Ni2GeS4 in Fd-3m | HSE06 hybrid DFT | average volume per atom: 16.5 Å³/atom
dipalladium silicide (Pd2Si) in P-62m, -1% biaxial strain in the (10-10) plane | DFT (PBEsol) | average volume per atom: 13.8 Å³/atom [experimental value: unstrained Pd2Si (P-62m): volume 13.94 Å³/atom (diffraction)]
NaAu3ZrTe4 in P-42m, -3.6% biaxial strain in the (100) plane | DFT (PBEsol) | average volume per atom: 28.7 Å³/atom
mercuric telluride (HgTe) in Pnma | r2SCAN+D3(BJ) | average volume per atom: 33.3 Å³/atom [experimental value: HgTe (F-43m): volume 34.01 Å³/atom (diffraction)]